According to DFT-PBEsol, Hf2Zr4C3N3 (Cm) (on the lattice of Hf2Ti4C3N3) has a computed energy gap of 0.00 eV.

According to CHGNet 0.3.0 (machine-learned potential), SrSnTi2O6 (P4/mmm) (under 8 GPa) has a cell volume per atom of 11.7 A^3/atom.

At the DFT-PBE level, CdHgSe2 (P-4m2) shows a ΔH_f of -0.44 eV/atom.

According to PBE+D3(BJ), zinc blende CdS (F-43m) (remark: without LO-TO splitting) has a highest-frequency Γ mode without LO–TO splitting of 233 cm^-1. Experimentally, CdS (F-43m) has a highest zone-centre phonon of 246 cm⁻¹ (film, 4.1 nm, 100 K, in situ resonant Raman).

According to LDA+U, GeTiO4 (Cmmm) has a cell volume per atom of 9.8 A^3/atom.

According to PET-OMat-S (machine-learned potential), zinc blende ZnS (F-43m) has a highest Γ-point phonon frequency of the simulation cell of 311.5 cm^-1.

According to DFT-r2SCAN, TaSiAs (P4/nmm) has a cell volume per atom of 16.1 A^3/atom. As measured, TaSiAs (P4/nmm) has a volume of 16.03 Å³/atom (diffraction).

At the rigid-ion Morse (force field) level, SnSi3O8 (C2/m) ((010) in-plane biaxial strain of -3%) shows a strain-induced change in total energy of 26.32 meV atom⁻¹ and an average in-plane stress (tensile positive) of -16.03 GPa.

At the PET-OMat-S (machine-learned potential) level, Fe2ZrWO8 (Amm2) (remark: not the ground state) shows a cell volume per atom of 14.0 A^3/atom.

According to PET-OMat-S+D3(BJ) (machine-learned potential), wurtzite GaSb (P63mc) has a frequency of the lowest Γ-point optical mode (negative values denote imaginary frequencies) of 35.45 cm^-1.

According to DFT-r2SCAN, W2GeSiO8 (P3m1) (remark: doubtful) has a mean density of states in a window of roughly ±0.4 eV centred on E_F of 0.241 states/eV per atom.

According to DFT-PBEsol, FeCoPdNi (Pmmm) has a distance from nickel to the furthest atom in its first coordination sphere of 2.572 Å.